Computed values

Ba3HfTi2O9 [Amm2], -2.4% uniaxial strain along [001] / r2SCAN (remark: doubtful) / harmonic mean of the directional hole effective masses: 1.312 mₑ
GaInNSb [R3m], +1% (0001) biaxial strain / r²SCAN+D3(BJ) / DOS within ~0.2 eV of E_F: 0.148 states/eV per atom
MoSeTe [P6_3mc], at 2 GPa / rev-vdW-DF2 / ΔV/V_0: -4.035 %
O6Pb2SbSc [P4/mmm], at 2 GPa / PBE / a: 5.758 Å / lattice parameter c: 4.100 Å / mass density: 8.271 g/cc / mean NN distance: 2.173 Å / minimum first-shell distance around Sb: 1.963 Å / maximum first-shell Sb–neighbour separation r_max: 2.050 Å
3C-gallium(III) phosphide, +1.6% (001) biaxial strain / GFN1-xTB (tight binding) (remark: without LO-TO splitting) / highest Γ-point phonon frequency: 293 cm^-1 [measured: unstrained GaP (F-43m): highest zone-centre phonon 364.8 cm⁻¹ (far-infrared ellipsometry)]
HfO7SiY2 [Cm] / RPBE / E_form: -3.3 eV per atom
scandium indium gallium oxide Sc2InGaO6 [R-3], R-3 atomic arrangement with 100% mixed pairs / LDA / relative energy E_rel (reference: R3 ordering): 9.621 meV per atom
HfO8Si2Sn [Cm] / r2SCAN / harmonic mean of the directional hole effective masses: 2.120 mₑ / total energy with respect to the Pm configuration with 22% unlike-atom pairs: -6.960 meV per atom
zinc-blende ZnS [F-43m], -1.2% biaxial strain in the (001) plane / LDA / volume: 18 Å³/atom [measured: unstrained ZnS (F-43m): volume 19.84 Å³/atom (diffraction)]
Ge2PbSi [P3m1] / PET-MAD-S 1.6 (machine-learned potential) / Voigt–Reuss–Hill shear modulus: 29.04 GPa / Hill Young's modulus E_H: 74.18 GPa / C11: 94.20 GPa / C12: 37.89 GPa / C13: 28.81 GPa / C33: 120.9 GPa
CGe7Si8 [C2] / GFN1-xTB (tight binding) / v_L (polycrystal): 6.356 km/s / aggregate shear-wave velocity V_S: 3.487 km/s / Debye temperature from elastic constants: 418.7 K
SnSi4C5 [I-4m2] / BLYP / average electron effective mass: 0.31 mₑ
VWFe21C6 [F-43m] / PBE / volume: 10 Å³/atom
copper iron platinum fluoride CuFePt2F12 [P-1] / PET-OMat-S (machine-learned potential) / volume: 14 Å³/atom
BiCu [P63/mmc] / PBE / volume: 22 Å³/atom
C15 ZrZn2 [Fd-3m] / SevenNet-l3i5 (machine-learned potential) / volume: 17 Å³/atom [measured: volume 16.86 Å³/atom (diffraction)]